Calculated properties

Task: estimate the DFT (PBEsol) result for hexagonal TaOs3SiB [P-62m, no. 189] (compare: mixture).
Answer: PBEsol equilibrium volume 12.64 Å3/atom and PBEsol formation energy -0.438 eV/atom

Q: What does DFT (PBEsol) give for trigonal sodium calcium carbide (NaCaC9) [P-3m1, no. 164] (compare: mixture)?
A: The PBEsol equilibrium volume is 12.16 Å3/atom and the PBEsol formation energy is -0.049 eV/atom.

Task: estimate the DFT (PBEsol) result for Sr4GeO6 [R-3c] (compare: mixture).
Answer: PBEsol equilibrium volume 14.28 Å3/atom and PBEsol formation energy -2.606 eV/atom

Task: estimate the DFT (PBEsol) result for hexagonal potassium lithium beryllium phosphide (KLi2Be3P3) [P6_3/mmc, no. 194] (compare: mixture).
Answer: PBEsol equilibrium volume 15.58 Å3/atom and PBEsol formation energy -0.509 eV/atom

Task: estimate the DFT (PBEsol) result for rhombohedral sodium lutetium sulfide (NaLuS2) [R-3m, no. 166] (compare: mixture).
Answer: PBEsol equilibrium volume 21.13 Å3/atom and PBEsol formation energy -1.853 eV/atom
Measurements on NaLuS2 (R-3m) find a volume of 21.69 Å³/atom (300 K, diffraction).

Q: What does DFT (PBEsol) give for cubic GdMgPd2 intermetallic [Fm-3m, no. 225] (compare: mixture)?
A: The PBEsol equilibrium volume is 18.79 Å3/atom, the PBEsol formation energy is -0.730 eV/atom and the maximum local magnetic moment (PBEsol) is 6.96 μ_B.

Task: estimate the DFT (PBEsol) result for rhombohedral lanthanum yttrium oxide (LaYO3) [R3c, no. 161] (compare: mixture).
Answer: PBEsol equilibrium volume 15.40 Å3/atom and PBEsol formation energy -3.525 eV/atom

Q: What does DFT (PBEsol) give for TaNbS2Cl6 [P-1] (compare: mixture)?
A: The PBEsol equilibrium volume is 26.92 Å3/atom and the PBEsol formation energy is -1.232 eV/atom.

Task: estimate the DFT (PBEsol) result for tetragonal RbScSiO4 [I-4, no. 82] (compare: mixture).
Answer: PBEsol equilibrium volume 18.79 Å3/atom and PBEsol formation energy -2.927 eV/atom

Task: estimate the DFT (PBEsol) result for cubic scandium rhodium germanide (Sc4Rh7Ge6) [Im-3m, no. 229] (compare: mixture).
Answer: PBEsol equilibrium volume 15.47 Å3/atom and PBEsol formation energy -0.977 eV/atom

Task: estimate the DFT (PBEsol) result for rhombohedral LiMnPO4·6H2O [R3, no. 146] (compare: mixture).
Answer: PBEsol equilibrium volume 8.11 Å3/atom, PBEsol formation energy -1.364 eV/atom and maximum local magnetic moment (PBEsol) 4.16 μ_B

Task: estimate the DFT (PBEsol) result for Hf7Sn3O20 [Pc] (compare: mixture).
Answer: PBEsol equilibrium volume 11.59 Å3/atom and PBEsol formation energy -2.980 eV/atom

Q: What does DFT (PBEsol) give for Rb2LiAlF6 [Fm-3m] (compare: structure)?
A: The PBEsol equilibrium volume is 13.13 Å3/atom and the PBEsol formation energy is -3.191 eV/atom.

Q: What does DFT (PBEsol) give for orthorhombic tantalum cobalt germanide (TaCoGe) [Pnma, no. 62] (compare: structure)?
A: The PBEsol equilibrium volume is 13.64 Å3/atom and the PBEsol formation energy is -0.500 eV/atom.

Q: What does DFT (PBEsol) give for MnP-type NiSi [Pnma] (compare: elements)?
A: The PBEsol equilibrium volume is 11.80 Å3/atom and the PBEsol formation energy is -0.590 eV/atom.
Experimentally, it has a volume of 12.15 Å³/atom (diffraction) and a formation enthalpy of -85.9 kJ/mol, or -0.445 eV/atom.

Q: What does DFT (PBEsol) give for cubic Laves phase YCo2 [Fd-3m, no. 227] (compare: mixture)?
A: The PBEsol equilibrium volume is 14.61 Å3/atom, the PBEsol formation energy is -0.193 eV/atom and the maximum local magnetic moment (PBEsol) is 1.04 μ_B.
Experiment gives YCo2 (Fd-3m) a volume of 15.65 Å³/atom (diffraction).

Task: estimate the DFT (PBEsol) result for KNaSi8 [P2/m] (compare: elements).
Answer: PBEsol equilibrium volume 23.88 Å3/atom and PBEsol formation energy 0.027 eV/atom

Q: What does DFT (PBEsol) give for NbNiB [Cmcm] (compare: mixture)?
A: The PBEsol equilibrium volume is 10.93 Å3/atom and the PBEsol formation energy is -0.621 eV/atom.
Experimentally, it has a volume of 11.41 Å³/atom (diffraction).

Q: What does DFT (PBEsol) give for Na3InThO5 [Cm] (compare: mixture)?
A: The PBEsol equilibrium volume is 13.70 Å3/atom and the PBEsol formation energy is -2.200 eV/atom.

Q: What does DFT (PBEsol) give for tetragonal cesium cobalt arsenide (CsCo2As2) [I4/mmm, no. 139] (compare: mixture)?
A: The PBEsol equilibrium volume is 20.62 Å3/atom and the PBEsol formation energy is -0.425 eV/atom.

Task: estimate the DFT (PBEsol) result for Bi4O5Se [P2/c] (compare: mixture).
Answer: PBEsol equilibrium volume 17.50 Å3/atom and PBEsol formation energy -1.110 eV/atom

Task: estimate the DFT (PBEsol) result for defect chalcopyrite CdIn2Te4 [I-4] (compare: elements).
Answer: PBEsol equilibrium volume 34.47 Å3/atom and PBEsol formation energy -0.322 eV/atom
Experimentally, it has a volume of 34.10 Å³/atom (diffraction).

Q: What does DFT (PBEsol) give for PtBe2 [Fddd] (compare: mixture)?
A: The PBEsol equilibrium volume is 10.27 Å3/atom and the PBEsol formation energy is -0.648 eV/atom.

Task: estimate the DFT (PBEsol) result for scheelite-type NaIO4 (compare: mixture).
Answer: PBEsol equilibrium volume 14.01 Å3/atom and PBEsol formation energy -0.672 eV/atom
Experiment gives NaIO4 (I41/a) a volume of 14.18 Å³/atom (diffraction) and a formation enthalpy of -429.3 kJ/mol (298.15 K).

Q: What does DFT (PBEsol) give for Sc2RhIr4AlB2 [P4/mbm] (compare: elements)?
A: The PBEsol equilibrium volume is 13.01 Å3/atom and the PBEsol formation energy is -0.943 eV/atom.

Q: What does DFT (PBEsol) give for hexagonal KBe4SbO7 [P6_3mc, no. 186] (compare: mixture)?
A: The PBEsol equilibrium volume is 8.96 Å3/atom and the PBEsol formation energy is -2.389 eV/atom.

Q: What does DFT (PBEsol) give for NiBi3 [Pnma] (compare: mixture)?
A: The PBEsol equilibrium volume is 25.43 Å3/atom and the PBEsol formation energy is -0.060 eV/atom.
As measured, it has a formation enthalpy of -8.001 kJ/mol (298.15 K, solution calorimetry in liquid Bi).

Task: estimate the DFT (PBEsol) result for hexagonal barium yttrium uranium oxide (Ba3Y2UO9) [P6_3/mmc, no. 194] (compare: mixture).
Answer: PBEsol equilibrium volume 16.77 Å3/atom and PBEsol formation energy -3.214 eV/atom

Task: estimate the DFT (PBEsol) result for rhombohedral lithium beryllium hydride (Li2BeH4) [R-3, no. 148] (compare: structure).
Answer: PBEsol equilibrium volume 13.01 Å3/atom and PBEsol formation energy -0.270 eV/atom
Experimentally, Li2BeH4 (P21/c) has a volume of 8.76 Å³/atom (293 K, diffraction).

Q: What does DFT (PBEsol) give for tetragonal V4C2N [P4_122, no. 91] (compare: mixture)?
A: The PBEsol equilibrium volume is 9.66 Å3/atom and the PBEsol formation energy is -0.814 eV/atom.

Q: What does DFT (PBEsol) give for orthorhombic Ba2InO2N [Cmc2_1, no. 36] (compare: mixture)?
A: The PBEsol equilibrium volume is 18.20 Å3/atom and the PBEsol formation energy is -1.651 eV/atom.

Q: What does DFT (PBEsol) give for K2PtCl6-type K2SiH6 (compare: mixture)?
A: The PBEsol equilibrium volume is 12.53 Å3/atom and the PBEsol formation energy is -0.215 eV/atom.